Calculated properties

At the DFT-PBEsol level, rock-salt VN in Fm-3m shows a B0 of 345 GPa. In the lab, VN (Fm-3m) shows a bulk modulus of 267.7 GPa (film, from elastic constants measured by line-focus acoustic microscopy).
According to GFN1-xTB (tight binding), α-Ti in P63/mmc has a B0 of 155 GPa. Measurements on it find a bulk modulus of 110 GPa (polycrystal, 99.0% Ti, annealed bar).
At the DFT (r2SCAN) level, InAl2As2Sb in P3m1 shows a B0 of 60 GPa.
According to DFT-PBEsol, CuPt-ordered InAlP2 in No. 160 has a B0 of 76 GPa.
At the DFT (LDA) level, TiTaSi2 in No. 187 shows a B0 of 175 GPa.
According to PET-OMat-S (machine-learned potential), Cd2SeTe in No. 123 (pressure: 1.5 GPa) has a B0 of 58 GPa.
At the DFT-PBEsol level, β-brass (ZnCu) in No. 221 shows a B0 of 136 GPa. When it is measured, the bulk modulus is 116 GPa.
At the PET-OMAD-S (machine-learned potential) level, MgAg6Cl8 in No. 225 shows a B0 of 46 GPa.
According to PBE+SOC, wurtzite cadmium(II) telluride in No. 186 has a B0 of 35 GPa. Experiment gives CdTe (phase not stated) a bulk modulus of 42.4 GPa (298 K, adiabatic, from measured elastic constants).
According to PET-OMat-S (machine-learned potential), ZnMnSSe in No. 160 has a B0 of 69 GPa.
At the PET-OMat-S (machine-learned potential) level, WVN2 in No. 51 shows a B0 of 339 GPa.
According to DFT-PBEsol, rock-salt HfN in Fm-3m has a B0 of 292 GPa. Measurements on it find a bulk modulus of 260 GPa.
According to MACE-MPA-0 (machine-learned potential), CuCd2GaTe4 in No. 8 has a B0 of 38 GPa.
At the MACE-MPA-0 (machine-learned potential) level, Cd2ZnSe3 in P3m1 shows a B0 of 44 GPa.
At the DFT-PBEsol level, Pb3SnS4 in No. 65 shows a B0 of 60 GPa.
According to DFT (r2SCAN), Li3In in No. 225 has a B0 of 25 GPa.
At the DFT-PBE level, AgCd in No. 123 shows a B0 of 74 GPa.
At the MACE-MPA-0 (machine-learned potential) level, Bi2CoAlO6 in No. 123 shows a B0 of 142 GPa.
At the PET-OMat-S (machine-learned potential) level, ZrSiC2 in No. 156 shows a B0 of 155 GPa.
According to vdW-DF-cx, GaNi2Al in Fm-3m has a B0 of 170 GPa.
According to DFT (LDA), Zr3CN in No. 161 has a B0 of 207 GPa.
According to SevenNet-0 (machine-learned potential), RhCo3 in No. 36 has a B0 of 169 GPa.
At the GFN1-xTB (tight binding) level, 3R-WS2 in R3m (remark: doubtful: it relaxed to a cell whose proportions differ from the given one's by over 8%) shows a B0 of 62 GPa. When WS2 (P63/mmc) is measured, the bulk modulus is 61 GPa.
At the MACE-MPA-0 (machine-learned potential) level, PtNi3GeSi3 in No. 6 shows a B0 of 158 GPa.